Simulation summary

Crystal & Space group & System & measured & Method & Remark & Refractive index & Birefringence \\
\hline
bismuthinite (bismuth sulfide) & Pnma & - & - & B3LYP & of the electrons alone, at long wavelengths & 2.86 & 0.862 \\
BiMg₂VO₆ & Pnma & - & - & revPBE & of the electrons alone, at long wavelengths & 1.96 & 0.180 \\
rock-salt BaSe & Fm-3m & - & refractive index = 2.268 (cubic, at 589 nm, 298 K) & HSE06+D3 & of the electrons alone, at long wavelengths & 2.19 & 0.000 \\
CdSb (cadmium antimonide) & Pbca & lattice parameters and atomic positions from r2SCAN+rVV10 & refractive index = 4.56 (single crystal, along c, polarised mid-infrared interference fringes) & r²SCAN+rVV10 with independent particles and HSE06's gap & at long wavelengths & 4.33 & 0.216 \\
Bi₁₂GeO₂₀ & I23 & - & refractive index = 2.55 & r²SCAN & of the electrons alone, at long wavelengths & 2.38 & 0.000 \\
BeAlSiO4(OH) & P21/c & - & refractive index = 1.655 (euclase, single crystal, at 589 nm, single value), size of the birefringence = 0.02 (euclase, at 589 nm, natural mineral) & BLYP & of the electrons alone, at long wavelengths & 1.68 & 0.0190 \\
BaSO₄ (barium sulfate) & Pnma & lattice parameters and atomic positions from r2SCAN+rVV10 & refractive index = 1.64 (rhombic, anisotropic), size of the birefringence = 0.012 (barite, at 589 nm, approximate value) & r²SCAN & of the electrons alone, at long wavelengths & 1.66 & 0.0156 \\
1:2 ordered perovskite barium magnesium niobate & - & - & - & RPBE & of the electrons alone, at long wavelengths & 2.18 & 0.0457 \\